{"formula": "Ti2Co3Ga", "sg": "R-3m", "xc": "BEEF-vdW", "formation energy per atom [eV atom⁻¹]": -0.32}
{"formula": "SrGe2Br6", "sg": "No. 12", "xc": "Hartree-Fock", "strong optical absorption onset E_onset at 10 μm⁻¹ [eV]": 9.387, "reflectance R at λ = 589 nm [%]": 7.568, "n(589 nm)": 1.759, "k at 589 nm": 0.000, "n(193 nm)": 1.934, "k at 193 nm": 0.000}
{"formula": "HfFeBC", "sg": "No. 129", "xc": "r2SCAN meta-GGA", "remark": "not the ground state", "net magnetization [Bohr magnetons per atom]": 0.38}
{"formula": "ZnAl2Se4", "sg": "No. 166", "measured": "ZnAl2Se4 (I-4): volume = 23.58 Å³/atom (diffraction)", "xc": "rev-vdW-DF2", "average volume per atom [Å³ per atom]": 23.7}
{"formula": "NiPtAl2", "sg": "P4/mmm", "xc": "DFT (PBEsol)", "reflectance R at λ = 589 nm [%]": 57.15, "n(589 nm)": 2.179, "k at 589 nm": 3.199, "n(193 nm)": 1.901, "k at 193 nm": 1.952}
{"formula": "CaMgLa2O5", "sg": "No. 71", "xc": "TASK", "remark": "doubtful", "CBM effective mass [mₑ]": 1.30}
{"formula": "ZrTiGe", "sg": "No. 189", "xc": "r2SCAN meta-GGA", "cell length a [Å]": 7.309, "c-axis length [Å]": 3.634, "volumetric mass density [g cm⁻³]": 6.273, "average distance from each atom to its closest neighbor [Å]": 2.744, "minimum distance from Zr to its nearest neighbors [Å]": 2.657, "longest Zr–X distance (X = first-shell neighbor) [Å]": 2.720}
{"formula": "TaNiSi2", "sg": "Cmcm", "case": "on the lattice of ZrNiSi2", "xc": "MACE-MPA-0 (machine-learned potential)", "bulk elastic modulus [GPa]": 110}
{"formula": "Ta3Co3Al2", "sg": "No. 155", "xc": "HSE06 hybrid DFT", "average volume per atom [Å³ per atom]": 14.0}
{"formula": "B2 NiTi", "case": "at 4 GPa", "xc": "vdW-DF-cx", "reflectance R at λ = 589 nm [%]": 34.89, "n(589 nm)": 3.162, "k at 589 nm": 1.451, "n(193 nm)": 0.835, "k at 193 nm": 1.910}
{"formula": "UNi2P2", "sg": "No. 129", "xc": "DFT (PBEsol)", "remark": "doubtful", "net magnetization [Bohr magnetons per atom]": 0.40}
{"formula": "Cd2Ga2O5", "sg": "No. 160", "case": "using the Cd2In2O5 cell parameters", "xc": "HSE06 hybrid DFT", "average distance from each atom to its closest neighbor [Å]": 2.130, "d_avg (Ga site to first-shell neighbours) [Å]": 2.146}
{"formula": "Na2AgTl3S6", "sg": "No. 12", "case": "under biaxial strain of +2.25% in the (001) plane", "xc": "DFT (PBEsol)", "average volume per atom [Å³ per atom]": 21.7}
{"formula": "Pb3SSe2", "sg": "C2/m", "case": "Immm order", "xc": "r2SCAN meta-GGA", "energy relative to the C2/c ordering [meV atom⁻¹]": 0.170}
{"formula": "LaGaB2O6", "sg": "No. 148", "case": "using the YGaB2O6 cell parameters", "xc": "HSE06 hybrid DFT", "calculated smallest direct gap [eV]": 7.352}
{"formula": "Hf2ZnC", "sg": "No. 63", "xc": "PET-OMAD-S (machine-learned potential)", "frequency of the lowest Γ-point optical mode (negative values denote imaginary frequencies) [cm-1]": 85.91}
{"formula": "Ga3PBi2", "sg": "No. 123", "xc": "HSE06 hybrid DFT", "frequency of the lowest Γ-point optical mode (negative values denote imaginary frequencies) [cm-1]": -47.82}
{"formula": "Fe3GaC2", "sg": "No. 194", "xc": "DFT (PBEsol)", "average volume per atom [Å³ per atom]": 9.6}
{"formula": "Ti2O", "sg": "No. 136", "xc": "PBEsol+DMFT", "largest local d moment surviving at long times in the paramagnet [Bohr magnetons]": 0.136, "largest instantaneous d-electron local moment [Bohr magnetons]": 1.593, "mass enhancement factor": 1.251}
{"formula": "SnCl3Br", "sg": "No. 31", "xc": "HSE06+D3(BJ)", "calculated electronic band gap [eV]": 4.20}
{"formula": "Ta", "sg": "No. 229", "measured": "volume = 18.01 Å³/atom (diffraction)", "xc": "DFT-LDA", "average volume per atom [Å³ per atom]": 17.2}
{"formula": "Al2PbZrO6", "sg": "R3", "case": "R3 order with 54% unlike pairs", "xc": "HSE06 hybrid DFT", "calculated electronic band gap [eV]": 4.09}
{"formula": "Y3MnAl3Sn2", "sg": "No. 189", "xc": "r2SCAN meta-GGA", "density of states N(E) averaged over approximately EF ± 0.2 eV [states/eV per atom]": 0.498, "spin polarization near EF [%]": -11.98, "maximum local spin moment [Bohr magnetons]": 3.319}
{"formula": "kyanite (Al2SiO5)", "case": "under biaxial strain of -1% in the (001) plane", "xc": "PET-MAD-S 1.6 (machine-learned potential)", "remark": "doubtful: a label or description may not fit the structure that was computed", "strain energy per atom [meV atom⁻¹]": 2.201, "average in-plane normal stress (+ tensile, − compressive) [GPa]": -3.922}
{"formula": "double perovskite Ba2MnWO6", "sg": "No. 225", "xc": "LDA+U", "remark": "not the ground state", "average volume per atom [Å³ per atom]": 13.3}
{"formula": "RuZr5N5", "sg": "C2/m", "xc": "r2SCAN meta-GGA", "average volume per atom [Å³ per atom]": 12.8}
{"formula": "C4H10N4Se2", "sg": "P-1", "case": "at 4 GPa", "xc": "r²SCAN+D3(BJ)", "CBM effective mass [mₑ]": 1.88}
{"formula": "V2Co", "sg": "No. 164", "xc": "r2SCAN meta-GGA", "remark": "doubtful", "volumetric mass density [g cm⁻³]": 7.247, "average distance from each atom to its closest neighbor [Å]": 2.488, "cell length a [Å]": 4.123, "c-axis length [Å]": 5.006, "avg. NN distance at the Co site (8 neighbors) [Å]": 2.519}
{"formula": "NbS", "sg": "No. 187", "case": "+1.5% [1-100] uniaxial strain, lateral dimensions fixed", "xc": "r2SCAN meta-GGA", "average distance from each atom to its closest neighbor [Å]": 2.533, "minimum distance from S to its nearest neighbors [Å]": 2.533, "longest S–X distance (X = first-shell neighbor) [Å]": 2.541}
{"formula": "Nb7W6O30", "sg": "No. 143", "xc": "r2SCAN meta-GGA", "formation energy per atom [eV atom⁻¹]": -2.42}
{"formula": "SnTiSe2Te2", "sg": "No. 156", "case": "at 1.5 GPa", "xc": "DFT-LDA", "density of states N(E) averaged over approximately EF ± 0.2 eV [states/eV per atom]": 0.356}
{"formula": "CuAgGaBO4", "sg": "No. 82", "case": "using the NaAgGaBO4 cell parameters", "xc": "r2SCAN meta-GGA", "density of states N(E) averaged over approximately EF ± 0.2 eV [states/eV per atom]": 0.501}